Simulation summary

Q: What does GGA-PBEsol give for InAl₂N₃ in P3m1, #156 (+2.25% (101̄0) biaxial strain, out-of-plane dimension fixed) (remark: without LO-TO splitting)?
A: The maximum zone-center phonon frequency (no LO-TO splitting) is 771 cm⁻¹.

Task: estimate the HSE06 hybrid DFT result for TaNi in P4/nmm, #129.
Answer: calculated electronic band gap 0.00 eV

Task: estimate the r2SCAN meta-GGA result for SrMgZnIn₂ in I4̄m2, #119.
Answer: out-of-plane (c-axis) ρλ product 13.19 10⁻¹⁶ Ω m²

Task: estimate the DFT-LDA result for Pd₂In₃ in P3̄m1, #164 (+2% [112̄0] uniaxial strain).
Answer: near-Fermi-level density of states (DOS, window half-width ≈ 0.2 eV) 0.294 states/eV per atom, ΔE vs. the undeformed cell 2.382 meV per atom and uniaxial stress σ (positive in tension) 1.981 GPa

Q: What does RPA@r2SCAN give for BaSrNi₂O₆ in Fm3̄m, #225 (remark: doubtful: the cell and its end members may not have kept one structure)?
A: The ΔH_mix relative to SrNiO₃ (Pm3̄m) and BaNiO₃ (Pm3̄m) is -14.09 meV per atom.

Q: What does GGA-PBEsol give for Mg3HgO4 in Pmm2?
A: The near-Fermi-level density of states (DOS, window half-width ≈ 0.2 eV) is 0.040 states/eV per atom.

Task: estimate the r2SCAN meta-GGA result for Co2FeSn3 in Cmmm (remark: not the ground state; doubtful: it relaxed to a cell whose proportions differ from the given one's by over 8%).
Answer: V/N 17.5 Å3/atom

Task: estimate the SevenNet-0 (machine-learned potential) result for Cu₅SnSi in P4/mmm, #123.
Answer: compression modulus 105 GPa

Q: What does PET-OMat-S (machine-learned potential) give for BaMnGe in P4/nmm, #129 ((100)-plane biaxial strain: -3%) (remark: without LO-TO splitting)?
A: The maximum zone-center phonon frequency (no LO-TO splitting) is 253 cm⁻¹.

Task: estimate the r2SCAN meta-GGA result for CaPd7 in Fm-3m.
Answer: near-Fermi-level density of states (DOS, window half-width ≈ 0.2 eV) 1.283 states/eV per atom

Q: What does r2SCAN meta-GGA give for C40 TiSi2 in P6222?
A: The formation energy is -0.51 eV/atom.
In the lab, TiSi2 (Fddd) shows a formation enthalpy of -160 kJ/mol, or -0.554 eV/atom (mass spectrometry).

Q: What does SevenNet-l3i5 (machine-learned potential) give for Ni₄Zn₃Al in I4/mmm, #139 (cell parameters taken from Pt₄Zn₃Al)?
A: The lowest q = 0 optical phonon frequency ν_opt (minus sign if imaginary) is 70.99 cm⁻¹.

Task: estimate the revTPSS result for Mg₃ZnO₄ in Pm3̄m, #221.
Answer: V/N 9.5 Å3/atom

Q: What does HSE06 hybrid DFT give for Pb₄GeS₃Se₂ in I4mm, #107?
A: The calculated electronic band gap is 0.99 eV.

Task: estimate the GGA-PBEsol result for YScIn₂N₄ in P4mm, #99 ((001)-plane biaxial strain: +2%).
Answer: lowest q = 0 optical phonon frequency ν_opt (minus sign if imaginary) -79.09 cm⁻¹

Q: What does GGA-PBEsol give for TiNbV₄ in F4̄3m, #216 (cell parameters taken from TiNbCr₄) (remark: without LO-TO splitting)?
A: The maximum zone-center phonon frequency (no LO-TO splitting) is 420 cm⁻¹.

Task: estimate the DFT-LDA result for Na₂CdSnSe₄ in I4̄, #82 (remark: doubtful: it includes the strain energy of another functional's geometry).
Answer: formation energy -0.67 eV/atom

Q: What does r2SCAN meta-GGA give for TiZn₂Si in P4/mmm, #123 (+2% (001) biaxial strain, out-of-plane dimension fixed) (remark: without LO-TO splitting)?
A: The maximum zone-center phonon frequency (no LO-TO splitting) is 304 cm⁻¹.

Q: What does TASK give for LiGaF₄ in Cmmm, #65?
A: The mh* (harmonic average over directions) is 3.335 m_e.

Q: What does HSE06 hybrid DFT give for La₂TiNbGe₂ in P4̄m2, #115 (+2% (001) biaxial strain, out-of-plane dimension fixed)?
A: The calculated electronic band gap is 0.00 eV.

Task: estimate the HSE06 hybrid DFT result for K₂Na₂MgZn₃P₄ in Fmm2, #42 (+3% strain along [100], no Poisson relaxation).
Answer: calculated electronic band gap 1.50 eV

Task: estimate the PET-MAD-S 1.6 (machine-learned potential) result for InGa2AlSb4 in P3m1.
Answer: V/N 30.5 Å3/atom

Task: estimate the r2SCAN meta-GGA result for VTa2NbC4 in Cmmm.
Answer: V/N 10.7 Å3/atom

Task: estimate the GGA-PBEsol result for KGaSi in P6₃/mmc, #194.
Answer: V/N 26.6 Å3/atom